Calculated properties

Compound & Space group & System & measured & Theory & Remark & Result \\
\hline
Heusler SnPd$_2$Hf & Fm-3m, no. 225 & - & - & DFT (PBEsol) & - & theoretical band gap 0.00 eV \\
BaSrS2O8 & R-3 & at 15 GPa & - & HSE06+BSE & - & ground-state direct-exciton binding energy 1.056 eV; optical gap (lowest bright exciton) 7.774 eV; real part of the complex refractive index at 589 nm with excitonic effects 1.777 \\
Al$_3$InN$_4$ & Amm2, no. 38 & +1.5% biaxial strain in the (001) plane & - & HSE12 & - & theoretical minimum direct energy gap 3.543 eV \\
AlSe & Fm-3m & - & - & SOGGA & - & average DOS within approximately ±0.4 eV of the Fermi level 0.416 states/eV per atom; highest Γ-point phonon frequency of the simulation cell 188.6 cm^-1 \\
rubidium hexafluorobromate(V) (RbBrF$_6$) & R-3m, no. 166 & - & RbBrF6 (R-3): highest zone-centre phonon = 564 cm⁻¹ (powder, Raman spectroscopy at room temperature) & r2SCAN+D3(BJ)-ATM & without LO-TO splitting & top zone-centre optical mode 565 cm^-1 \\
AlHI & Immm, no. 71 & on the lattice of InHI & - & DFT (PBEsol) & - & mean nearest-neighbor separation 2.197 Å; average distance from the Al site to its 9 nearest neighbors 3.288 Å \\
strontium peroxide (SrO$_2$) & Cmcm, no. 63 & +2% biaxial strain in the (001) plane, other dimensions held & - & DFT (PBEsol) & - & theoretical band gap 2.50 eV \\
CdBaSe$_2$ & P6$_3$/mmc, no. 194 & - & - & SCAN & - & harmonic average of the effective mass of holes over crystal directions 0.379 m₀ \\